DFT results

## B3 BeSe, under 20 GPa
GW (G0W0 from PBE) results
theoretical E_g (direct): 6.428 eV
measured: BeSe (zincblende, F-43m) at ambient pressure: smallest direct gap = 5.5 eV (direct gap at zone centre)

## CaF₂ (calcium fluoride) in Fm3̄m
r2SCAN+rVV10 results
cell volume per atom: 13.3 Å³/atom
measured: volume = 13.50 Å³/atom (100 K, diffraction)

## Ti₂VCN₂ in P3m1
DFT-r2SCAN results
unit-cell parameter a: 2.982 Å
length of lattice vector c: 7.280 Å
D_calc: 5.530 g cm⁻³
mean nearest-neighbour distance: 2.084 Å

## C15 YAl₂
PBEsol+SOC results
cell volume per atom: 19.8 Å³/atom

## Pd₂In₃ intermetallic in P3̄m1
DFT-r2SCAN results
enthalpy of formation: -0.56 eV atom⁻¹
measured: formation enthalpy = -285 kJ/mol (300 K, high-temperature direct drop calorimetry)

## W₃Mo₂ intermetallic in R3̄m
DFT-r2SCAN results
cell volume per atom: 15.8 Å³/atom

## GaAlN₂ (gallium aluminum nitride) in P3m1, keeping the InAlN₂ lattice
DFT-PBEsol results
m_e*: 0.16 m0

## A-La₂O₃
PW91 results
theoretical VBM–CBM gap: 3.84 eV
measured: band gap = 5.5 eV